Compound	Symmetry	Functional	Result	lab value
LaYAuZn	F4̄3m, No. 216	PET-MAD-S 1.6 (machine-learned potential)	heat of formation -0.61 eV atom⁻¹	-
CaRhNiGa2	I-4m2	DFT (PBEsol)	room-temperature resistivity 16.6 uOhm cm	-
Li₂In₂STe₃	C2, No. 5	r2SCAN meta-GGA	heat of formation -0.86 eV atom⁻¹	-
beta-cristobalite AlPO₄	-	r2SCAN meta-GGA	mean atomic volume 17.4 Å^3/atom	AlPO4 (P3121): volume = 12.89 Å³/atom (diffraction)
YTi₂Fe₃	P4/mmm, No. 123	PET-OMat-S (machine-learned potential)	elastic modulus C44 41.03 GPa; Poisson's ratio (Voigt–Reuss–Hill average) 0.321; longitudinal acoustic velocity (polycrystalline average) 5.600 km s⁻¹; v_t (polycrystal) 2.877 km s⁻¹; Debye temperature derived from elastic moduli 393.1 K	-
CsBr3	R-3m	vdW-DF3-opt1	mean atomic volume 35.0 Å^3/atom	-
Sr₃CaF₈	I4/mmm, No. 139	DFT (PBEsol)	mean atomic volume 15.2 Å^3/atom	-
PbSi5C6	Pmm2	DFT-LDA	K_0 206 GPa	-